Computed values

Crystal & Space group & System & Functional & Remark & Result & measured \\
\hline
rutile hafnium(IV) oxide & - & - & PBE & - & mass density 9.075 g/cm^3; mean distance to the closest neighbouring atom 2.104 Å; unit cell dimension a 4.876 Å; cell length c 3.240 Å; d_min(Hf–any atom) 2.104 Å & HfO2 (phase not stated): density 10.01 g/cm³ \\
ordered GeSn₁.₅Si₀.₅N₄ & Pm & -0.75% biaxial strain in the (100) plane & PBE & - & cell volume per atom 14.3 Å³/atom & - \\
BaTiO₃ (barium metatitanate) & Amm2 & - & r2SCAN & - & cell volume per atom 13.0 Å³/atom & volume 12.87 Å³/atom (diffraction) \\
GeO (germanous oxide) & Cmc2₁ & at 4 GPa & LDA & - & hole effective mass mh* harmonically averaged over directions 1.028 m₀ & - \\
Mg₂ScV & Pmmm & spins ferromagnetic & PBE & - & theoretical Eg 0.00 eV & - \\
TiS2 & P-3m1 & - & vdW-DF-C09 & - & theoretical Eg 0.00 eV & optical gap 0.7 eV (C6, 298 K, Ti1+xS2, x near 0) \\
γ-TiCu & P4/nmm & at 16 GPa & PBEsol & - & volume change -8.678 % & - \\
TiSnS₄ & Imma & -3% biaxial strain in the (001) plane & PBE & - & energy difference ΔE with respect to the unstrained lattice 10.69 meV atom⁻¹; average in-plane stress (σxx + σyy)/2 (tensile > 0) -2.553 GPa & - \\
AuInS₃ & C2/c & - & PET-MAD-S 1.6 (machine-learned potential) & - & min. optical phonon freq. at Γ (imag. as negative) 36.59 cm-1 & - \\
CrNbN₂ & P6̄m2 & spins alternating (0001) planes & PBEsol & - & unit cell dimension a 2.825 Å; cell length c 5.405 Å; mass density 7.686 g/cm^3; mean distance to the closest neighbouring atom 2.089 Å & - \\
In3GaSe4 & - & sheet, +4% biaxial strain in its plane & PET-OMat-S (machine-learned potential) & - & energy difference ΔE with respect to the unstrained lattice 21.67 meV atom⁻¹; mean normal membrane stress (tension positive) 2.271 N/m & - \\
CoAg & P3m1 & -0.5% biaxial strain in the (0001) plane & PBEsol & - & unit cell dimension a 2.668 Å; cell length c 8.828 Å; mass density 10.18 g/cm^3; mean distance to the closest neighbouring atom 2.518 Å; minimum distance from Ag to its nearest neighbors 2.668 Å; maximum distance from Ag to its first-shell neighbors 2.936 Å & - \\
TlO4Cl & F-43m & - & PET-OMAD-S (machine-learned potential) & - & cell volume per atom 18.0 Å³/atom & volume 18.36 Å³/atom (diffraction) \\
MgZnF4 & I41/amd & - & HSE06@PBE & - & theoretical lowest direct bandgap 6.602 eV & - \\
Eu₂Fe₁₂Co₅ & R3̄m & - & PBE+U & - & total magnetic moment per atom 1.27 μ_B/atom & - \\
GeSi₂O₆ & C2 & +2% uniaxial strain along [001], other dimensions held & HSE06@PBE & - & theoretical lowest direct bandgap 6.807 eV & - \\
ordered MgS₀.₅Te₀.₅ & P3m1 & +2.4% biaxial strain in the (11-20) plane & GW (G0W0 from PBE) & - & theoretical lowest direct bandgap 2.371 eV & - \\
Rb2O6IBr & R3m & +1.5% biaxial strain in the (10-10) plane & LDA & - & cell volume per atom 17.0 Å³/atom & - \\
ordered Mg₀.₅Cd₀.₅SnO₃ & R3 & -1% biaxial strain in the (0001) plane & PBE & - & average electron effective mass 0.22 m₀ & - \\
AlSbP₂Br₂ & P2/m & - & PBEsol & - & ΔHf -0.23 eV atom⁻¹ & - \\
Bi2TaNb3Ge4Sb2 & I4mm & - & PBEsol & - & cell volume per atom 19.3 Å³/atom & - \\
4H-zinc monosulfide & - & +4.5% shear strain between [11-20] and [1-100] & r²SCAN+D4 & - & energy difference ΔE with respect to the unstrained lattice 4.243 meV atom⁻¹; stress in shear 1.560 GPa & - \\
NiCu & P-6m2 & - & revPBE & doubtful: it includes the strain energy of another functional's geometry & E − E(P4/mmm) -31.78 meV atom⁻¹ & - \\
NbGa3 & I4/mmm & - & AM05 & - & theoretical Eg 0.00 eV & - \\
zinc-blende carborundum & - & - & r2SCAN & doubtful: it includes the strain energy of another functional's geometry & E − EWZ -3.75 meV atom⁻¹ & - \\
NaCoCrO4 & Pmmn & - & PBE+U & - & cell volume per atom 11.5 Å³/atom & - \\
TaMoO₄ & - & freestanding sheet, +1.5% biaxial strain in its plane & r2SCAN & - & workfunction 7.43 eV & - \\
ordered Sn₀.₅Ge₀.₂₅Si₀.₂₅O₂ & C2/m & - & PBEsol & doubtful: it includes the strain energy of another functional's geometry & ΔHf -1.91 eV atom⁻¹ & - \\
Sr₂TiSnO₆ & Fm3̄m & - & MACE-MPA-0 (machine-learned potential) & - & aggregate compressional wave velocity VP 7.031 km s⁻¹; transverse acoustic velocity vT in polycrystalline form 4.063 km s⁻¹; Debye temperature from elastic wave velocities 571.1 K & - \\
MoTiSe3Te & P21/m & -1% uniaxial strain along [100] & rev-vdW-DF2 & - & mean strain normal to the load axis 0.364 % & - \\
Cs₆NiCdO₂ & P6̄m2 & -1.5% biaxial strain in the (10-10) plane, other dimensions held & PBE & doubtful & energy difference ΔE with respect to the unstrained lattice 1.240 meV atom⁻¹ & - \\
M'-dysprosium orthotantalate & - & - & PBE & - & mass density 8.889 g/cm^3; mean distance to the closest neighbouring atom 1.991 Å; unit cell dimension a 5.163 Å; b-axis lattice constant 5.556 Å; cell length c 5.341 Å; conventional unit cell angle β 96.44 degrees & a = 5.129 Å (300 K, synchrotron powder XRD, on the paper's own axes) \\